Simulation summary

| Compound | Space group | Functional | Computed band gap [eV] | lab value |
|---|---|---|---|---|
| Li2SiN2 | I-42d | hybrid DFT (HSE06) | 5.1 | - |
| Ba(OH)2·H2O | Pmc21 | r2SCAN+rVV10 | 4.9 | - |
| RbKAuAs | P21/m | hybrid DFT (HSE06) | 1.5 | - |
| KNaO | Fddd | hybrid DFT (HSE06) | 3.1 | - |
| Ca2CuZn2Sb3 | P-3m1 | hybrid DFT (HSE06) | 0.1 | - |
| FrCsTe | Pnma | r2SCAN+rVV10 | 2.1 | - |
| dicobalt nitride | Pnnm | DFT (r2SCAN) | 0.0 | - |
| monoclinic lithium metavanadate | - | r2SCAN+U | 3.5 | band gap = 3.1 eV (powder, 295 K, diffuse reflectance) |
| bismuth orthoniobate | Pnc2 | hybrid DFT (HSE06) | 4.1 | BiNbO4 (phase not stated): band gap = 2.6 eV |
| Rb2KCrF6 | Fm-3m | r2SCAN+U | 4.3 | - |
| Cu4NiO5 | C2 | DFT (r2SCAN) | 0.5 | - |
| HgTaBr7 | P1 | hybrid DFT (HSE06) | 3.0 | - |
| BeHBO3 | P21 | hybrid DFT (HSE06) | 8.7 | - |
| CuZn2GaS4 | I-42m | hybrid DFT (HSE06) | 2.6 | - |
| LiSrBi | Pnma | HSEsol | 1.0 | - |
| Cs2MgMnF6 | P-6m2 | r2SCAN+U | 5.1 | - |